First-principles data

[DFT (PBEsol)] 3C-SiC, under biaxial strain of +1% in the (001) plane: calculated energy gap = 1.07 eV [experimental value: unstrained SiC (3C, F-43m): band gap 2.2 eV (298 K)]
[GW (G₀W₀@PBE)] antifluorite Rb2S in Fm-3m, at 2 GPa: calculated energy gap = 3.79 eV
[r2SCAN meta-GGA] CdSe in P6₃/mmc, No. 194: calculated energy gap = 0.64 eV [experimental value: CdSe (phase not stated): band gap 1.8 eV (300 K, direct; wurtzite or zinc blende not distinguished)]
[HSE06@PBE] CaCN₂ in R-3m, No. 166, under 2 GPa pressure: calculated energy gap = 4.93 eV
[DFT (PBEsol)] Rb₂ClF in P4/mmm, No. 123: calculated energy gap = 4.77 eV
[HSE06@PBE] YKS₂ in R-3m, No. 166, under 6 GPa pressure: calculated energy gap = 3.07 eV [experimental value: YKS2 (R-3m): band gap 4.01 eV (doped, band edge in photoluminescence excitation)]
[RPBE] Ca₃NSb in Pm-3m, No. 221: calculated energy gap = 0.52 eV
[DFT-LDA] HfSiS in P4/nmm, No. 129: calculated energy gap = 0.00 eV [experimental value: band gap 0 eV (PbFCl-type tetragonal, metallic, no gap)]
[WC] Cd₂SeS in P-4m2, No. 115: calculated energy gap = 0.65 eV
[DFT (PBEsol)] löllingite (FeAs₂), under 5 GPa pressure: calculated energy gap = 0.23 eV [experimental value: FeAs2 (Pnnm) at ambient pressure: band gap 0.22 eV]
[DFT (PBEsol)] TiAlN in I-4m2: calculated energy gap = 0.00 eV
[GW (G₀W₀@PBE)] zinc-blende AlSb: calculated energy gap = 1.65 eV [experimental value: band gap 1.65 eV (indirect)]
[DFT (PBEsol)] zinc-blende InP in F-43m, No. 216, [111] axis strained uniaxially by +2%: calculated energy gap = 0.43 eV [experimental value: unstrained InP (F-43m): band gap 1.3 eV (300 K)]
[r2SCAN meta-GGA] WRb₃ in Fm-3m, No. 225: calculated energy gap = 0.00 eV
[RPBE+D3] HgSr₂N₂ in I4/mmm, No. 139: calculated energy gap = 0.34 eV
[r2SCAN meta-GGA] fluorite-type LuH₂ in Fm-3m, No. 225: calculated energy gap = 0.00 eV [experimental value: band gap 0 eV (cubic fluorite, metallic, no gap)]
[GW (G₀W₀@LDA)] 1T-SnS₂, under biaxial strain of -1.5% in the (0001) plane: calculated energy gap = 2.18 eV [experimental value: unstrained SnS2 (P-3m1): band gap 2.31 eV]
[PBE+D3] layered α-AlLiO₂, +2.25% shear, axes [0001] and [1-100]: calculated energy gap = 6.49 eV
[PBE+D3] Al₃GaSb₄ in I-42m, No. 121: calculated energy gap = 0.76 eV
[r2SCAN meta-GGA] cubic GaAs: calculated energy gap = 0.96 eV [experimental value: band gap 1.43 eV (sphalerite, at Γ)]
[HSE03] PtAs2 in Pa-3: calculated energy gap = 0.57 eV [experimental value: band gap 0.8 eV (polycrystal, thermal gap, approximate, sintered sample, from 700-1000 K data, resistivity vs temperature)]
[HSE06@PBE] CaMg2As2 in P-3m1: calculated energy gap = 1.94 eV
[DFT (PBEsol)] cristobalite-type BAsO₄: calculated energy gap = 4.36 eV
[LDA+SOC] zinc-blende GaP in F-43m, at 1 GPa: calculated energy gap = 1.40 eV [experimental value: GaP (F-43m) at ambient pressure: band gap 2.26 eV (300 K)]
[DFT (PBE)] NiRu2Al in F-43m: calculated energy gap = 0.00 eV
[vdW-DF-cx] NbTi₂HfN₄ in P-6m2, No. 187, with the lattice vectors of HfZr₂NbN₄: calculated energy gap = 0.00 eV
[HSE06 hybrid DFT] C in R-3m, No. 166, under biaxial strain of -1% in the (0001) plane: calculated energy gap = 0.00 eV [experimental value: unstrained C (diamond, Fd-3m): band gap 5.4 eV (298 K)]
[DFT-LDA] Cu₅Ca in P6/mmm, No. 191, with the lattice vectors of YCu₅: calculated energy gap = 0.00 eV
[HSEsol] AlB₂N₂P in P3m1, No. 156: calculated energy gap = 0.76 eV
[DFT (PBEsol)] SnIn₅ in R32, No. 155: calculated energy gap = 0.00 eV
[DFT (PBE)] cubic SrF₂ in Fm-3m, No. 225, under 6 GPa pressure: calculated energy gap = 7.17 eV
[HSE06@PBE] wurtzite ZnTe in P6₃mc, No. 186, (0001) plane strained biaxially by -3.6%, remaining dimensions unchanged: calculated energy gap = 2.39 eV [experimental value: ZnTe (P63mc): band gap 2.3 eV (nanostructure, micro-photoluminescence of single nanowires at room temperature)]